Calculated properties

| crystal | symmetry | case | observed | theory | remark | result |
|---|---|---|---|---|---|---|
| molybdenum selenide (MoSe₂) | - | two-dimensional structure | - | DFT-PBE | - | computed band gap 1.59 eV |
| epsilon-HFeO2 | Pmn21 | - | HFeO2 (Pnma): ordered moment = 3.8 μB (powder, for Fe, quoted from Bocquet and Kennedy) | DFT-PBEsol | - | DOS within ~0.2 eV of E_F 0.459 states/eV per atom; spin polarisation in the vicinity of the Fermi level -99.69 %; largest local spin magnetic moment μ_spin 0.915 Bohr magnetons |
| GaB₅N₄P₂ | Amm2 | at 1 GPa | - | RPBE+D3 | doubtful: the gap is so narrow that the bands may be crossed or inverted | computed band gap 0.13 eV |
| szomolnokite (H₂FeSO₅) | - | sheared by +1.5% between the [100] and [010] axes | - | DFT-r2SCAN | not the ground state | magnetic moment 0.44 Bohr magnetons per atom |